DFT-r2SCAN run on NiRb2Cl5 (space group I4mm) finished: computed band gap = 0.75 eV
DFT-r2SCAN run on Hf5Rh4Cu (space group P4/mmm), (110) surface, 4.6 Å film finished: electron work function = 3.95 eV
DFT-HSE06 run on In5AlAs6 (space group R3) finished: atomic volume = 27.4 Å³/atom
rev-vdW-DF2 run on SnTiS3Se (space group P3m1), neutral V_Ti center (next to 3 S and 3 Se), 36-atom cell finished: computed occupied-unoccupied gap = 0.056 eV
DFT (LDA) run on NiRu4Y5 (space group P4/mmm) finished: electronic density of states near the Fermi level (within about 0.2 eV) = 0.628 states/eV per atom
PET-OMat-S+D3(BJ) (machine-learned potential) run on cubic AlAs, neutral As_i center, 54-atom cell, Al-rich finished: E_f = 4.33 eV
DFT-r2SCAN run on chalcopyrite GaCuSe2, vanadium atom occupying a gallium lattice site, 1 in 8 finished: cell length a = 5.609 Å, lattice constant c = 11.12 Å, average distance from the dopant site to its 4 nearest neighbors = 2.443 Å, per-atom volume change ΔV/V0 = 0.115 %
DFT-r2SCAN run on Zn5PdPt4(110) (space group P4/mmm), 6.0 Å film (remark: doubtful) finished: electronic density of states near the Fermi level (within about 0.2 eV) = 0.273 states/eV per atom
DFT-HSE06 run on Ti2N (space group P-3m1), neutral V_N center, 27-atom cell finished: electronic density of states near the Fermi level (within about 0.4 eV) = 0.556 states/eV per atom
rev-vdW-DF2 run on NiSrGe3(100) (space group I4mm), 6.5 Å film finished: computed band gap = 0.00 eV
DFT-PBEsol run on TlHClBr (space group Cm) finished: minimum interatomic distance = 1.411 Å
WC run on AgBO2 (space group C2/m), neutral Ag interstitial, 32-atom cell finished: computed widest band gap in the vicinity of the Fermi level = 0.978 eV, computed occupied-unoccupied gap = 0.000 eV
TASK run on BaBi2O4 (space group R-3m) finished: average electron effective mass = 1.88 mₑ
DFT-HSE06 run on rhombohedral GaLaO3, Sc_Ga center, 1 in 6 finished: computed widest band gap in the vicinity of the Fermi level = 5.706 eV, computed occupied-unoccupied gap = 5.706 eV [expt.: undoped GaLaO3 (Pnma): band gap = 4.4 eV]
vdW-DF-cx run on BiLi2RbCl6 (space group R-3) finished: formation energy from the elements = -1.79 eV per atom
DFT-PBEsol run on Ni8ZnSi2 (space group Immm), (001) surface, 15.8 Å film finished: electron work function = 5.06 eV
DFT-PBEsol run on Bi4Ba3O12 (space group Im-3), neutral O_i center, 38-atom cell finished: largest displacement of a host atom = 1.279 Å
DFT-r2SCAN run on Zn2BeS3(010) (space group Imm2), 16.5 Å film finished: ionization potential = 6.25 eV
mBEEF run on Pt3Mo (space group I4/mmm) (remark: doubtful: it includes the strain energy of another functional's geometry) finished: formation energy from the elements = -0.31 eV per atom
HISS run on Zn3Cd2SSe4(100) (space group C2), 18.2 Å film (remark: doubtful: it includes the strain energy of another functional's geometry) finished: specific surface energy = 0.78 J/m2
DFT-r2SCAN run on TaGaO4(110) (space group C2/m), 7.2 Å film finished: ionization potential = 7.39 eV
DFT-HSE06 run on Sn2Co2AgNi3 (space group Pm) finished: electronic density of states near the Fermi level (within about 0.4 eV) = 0.317 states/eV per atom, electron spin polarization in an energy window around EF = -7.87 %, maximum local spin moment = 1.924 μ_B
DFT-HSE06 run on sillimanite (Al2SiO5) (space group Pnma), Cr_Al center (6-fold site), 1 in 8 finished: computed widest band gap in the vicinity of the Fermi level = 5.217 eV, computed occupied-unoccupied gap = 5.217 eV, M_tot per cell = 3 μ_B, maximum local spin moment = 2.587 μ_B [expt.: undoped Al2SiO5 (Pnma): band gap = 9.1 eV (single crystal, XPS valence edge plus core-level electron energy loss onset)]
HSEsol run on InAg8(100) (space group I4/mmm), 8.7 Å film (remark: doubtful: it includes the strain energy of another functional's geometry) finished: specific surface energy = 1.09 J/m2